Calculated properties

crystal & space group & case & functional & remark & result & experiment \\
\hline
MgO2 & Pa-3 & As substituting for Mg, 1 in 16 & M05-2X & doubtful: the cell's symmetry or starting geometry may have kept it from a lower structure & theoretical largest gap near E_F 4.121 eV; theoretical energy of the lowest unoccupied state relative to the highest occupied state 0.000 eV; largest on-site spin moment 0.109 Bohr magnetons & MgO2 (Pa-3): optical gap 4.41 eV (nanostructure, UV-Vis absorption) \\
pilsenite (Bi4Te3) & - & Lu_Bi (3-fold site), 1/16 substitution & r2SCAN meta-GGA & - & energy of substitution -0.6 eV & - \\
Pt7Pd & Fm-3m & Ag substituting for Pt (next to 12 Pt), 1 in 28 & HSE06 hybrid DFT & - & energy of substitution 0.3 eV & - \\
CrRuIrGa & - & (110) thin film, t ≈ 10 Å, outermost Cr atoms replaced with Mo & optB88-vdW & - & electron work function 4.7 eV & - \\
double perovskite Ba2MgMoO6 & - & Cl_O, 1/24 substitution & HSE06 hybrid DFT & - & theoretical energy of the lowest unoccupied state relative to the highest occupied state 0.000 eV & - \\
orthorhombic ordered Sn0.6Si0.1Ge0.3 & Imm2, No. 44 & - & GFN1-xTB (tight binding) & - & mixing enthalpy with respect to Imm2 Sn3Si2 and Imm2 Sn3Ge2 -41.09 meV atom⁻¹ & - \\
trigonal WCo4Al & P-3m1, No. 164 & (10-10) surface, film thickness 8.0 Å & HISS & - & electronic DOS in a window of about ±0.2 eV centered on the Fermi energy 0.257 states/eV per atom; DOS spin polarization near E_F 18.70 %; largest on-site spin moment 2.268 Bohr magnetons & - \\
monoclinic Cd5SSeTe3 & Cm, No. 8 & (010) surface, film thickness 4.4 Å & GGA-PBEsol & - & theoretical smallest direct gap 2.010 eV & - \\